DFT results

When La3CoSn (space group Pm-3m) (-1.6% biaxial strain in the (111) plane) is calculated with HSE06, the calculated band gap is 0.00 eV. When Zn2GeTe4 (space group I-4) is calculated with r2SCAN, the calculated minimum direct band gap is 0.769 eV. We ran PET-OMat-S (machine-learned potential) on LiAgHgSiSe₃Te (space group P1, No. 1) and found that its transverse wave speed cT in a polycrystalline solid is 1.627 km/s and its θD from the mean sound velocity is 180.5 K. When SrLa2SnO6 (space group R-3) is calculated with r2SCAN+SOC, the cell volume per atom is 15.6 Å3/atom. We ran TASK on Cu₂HgSiS₄ (space group I-42m, No. 121) and found that its electron effective mass is 0.25 m0. We ran EAM (force field) on AuBe5-type ZrNi5 (space group F-43m) and found that its cell volume per atom is 12.2 Å3/atom. We ran HSE06 on wurtzite indium mononitride (space group P6₃mc, No. 186) (biaxial ε∥ = -3%, (10-10) plane) and found that its calculated band gap is 0.73 eV. In the lab, unstrained InN (P63mc) shows a band gap of 0.7 eV (300 K, direct). When BaCa₂Ta₂O₈ (space group R3m, No. 160) is calculated with r2SCAN, the E_form is -3.13 eV/atom. When cubic cadmium(II) telluride is calculated with HSE06, the calculated minimum direct band gap is 1.516 eV. As measured, it has a band gap of 1.56 eV (bulk). When CaPbC₄N₄S₄ (space group C2, No. 5) is calculated with BEEF-vdW, the electron effective mass is 1.02 m0. When ZrPt₆Al (space group P4/mmm, No. 123) is calculated with r2SCAN, the near-Fermi-level density of states (DOS, window half-width ≈ 0.2 eV) is 0.479 states/eV per atom. We ran MEAM (force field) on Fe₂Co (space group C2/m, No. 12) and found that its cell volume per atom is 11.6 Å3/atom. We ran HSE06+D3 on ordered SiS₀.₅Te₁.₅ (space group Cm, No. 8) and found that its calculated band gap is 1.65 eV. When Rb2Cd2F4BrCl (space group I4mm) is calculated with r2SCAN+D4 (remark: without LO-TO splitting), the maximum zone-center phonon frequency (no LO-TO splitting) is 430 cm-1. We ran SevenNet-0 (machine-learned potential) on SrSe₂ (space group I4/mmm, No. 139) and found that its E_form is -1.37 eV/atom. We ran PET-MAD-S 1.6 (machine-learned potential) on omega-titanium (uniaxially strained by +2.4% along [1-100]) (remark: without LO-TO splitting) and found that its maximum zone-center phonon frequency (no LO-TO splitting) is 217 cm-1. We ran LDA on rutile vanadium(IV) oxide and found that its near-Fermi-level density of states (DOS, window half-width ≈ 0.2 eV) is 0.767 states/eV per atom, its degree of spin polarisation around EF is 20.45 % and its max. atomic spin moment ms is 0.559 μ_B. We ran r2SCAN+SOC on Si₅CGe₄ (space group I-4m2, No. 119) and found that its cell volume per atom is 18.7 Å3/atom. We ran HSE06 on germanium carbide (GeC) (space group R-3m, No. 166) (biaxial ε∥ = -1.5%, (0001) plane) and found that its calculated band gap is 1.01 eV. When ordered In₀.₄Al₀.₆As₀.₂P₀.₈ (space group R3m, No. 160) is calculated with r2SCAN (remark: without LO-TO splitting), the maximum zone-center phonon frequency (no LO-TO splitting) is 462 cm-1. When K₂CdGeSe₄ (space group I-4, No. 82) is calculated with LDA, the E_form is -0.76 eV/atom. When K₂TlInCl₈ (space group I-4, No. 82) (external pressure of 3 GPa) is calculated with HSE06, the calculated minimum direct band gap is 4.004 eV. When CuPt-ordered Ga2PAs (space group R3m) (+0.5% biaxial strain in the (0001) plane) is calculated with PBEsol, the calculated band gap is 0.89 eV. As measured, unstrained Ga2PAs (alloy, F-43m) has a band gap of 2.0 eV (300 K). We ran PBEsol on Al₂NP (space group P-4m2, No. 115) (-2.4% strain along the [100] axis, no transverse cell relaxation) and found that its average nearest-neighbor distance is 2.037 angstrom, its shortest Al–neighbor distance in the first coordination shell is 1.951 angstrom and its longest center-to-vertex distance in the Al coordination polyhedron is 1.970 angstrom. We ran MACE-MPA-0 (machine-learned potential) on TiCuB (space group Cmcm, No. 63) (biaxial ε∥ = -2.25%, (001) plane) and found that its E_strain is 11.43 meV atom⁻¹ and its mean in-plane stress (negative in compression) is -7.832 GPa. When 2H-tungsten(IV) selenide (biaxial ε∥ = +4.5%, (0001) plane) is calculated with optB88-vdW, the cell volume per atom is 23.0 Å3/atom. In experiments on unstrained WSe2 (P63/mmc), the volume is 20.26 Å³/atom (diffraction). We ran PBE0+SOC on Lu₃ScS₄F₄ (space group I4mm, No. 107) and found that its calculated band gap is 2.66 eV. We ran PBEsol on NaTbO₂ (space group I4₁/amd, No. 141) (biaxial ε∥ = -1%, (001) plane) and found that its max. atomic spin moment ms is 5.818 μ_B, its E_strain is 2.001 meV atom⁻¹ and its mean in-plane stress (negative in compression) is -2.406 GPa. We ran r2SCAN on Sc₃C₂ (space group R-3m, No. 166) (with the lattice vectors of Sc₃N₂) and found that its lowest q = 0 optical phonon frequency ν_opt (minus sign if imaginary) is 145.1 cm-1. We ran PBEsol on ordered Mg₀.₅Cd₀.₅O (space group R3m, No. 160) (biaxial ε∥ = +1.2%, (0001) plane) (remark: doubtful: two programs disagree under PBEsol) and found that its κL,c(300 K) is 13.72 W/(m K). We ran r2SCAN on AgPt₅ (space group C2/m, No. 12) and found that its E_form is -0.01 eV/atom. We ran MS2 on Ti₂NbCu₆ (space group P6/mmm, No. 191) and found that its cell volume per atom is 13.1 Å3/atom.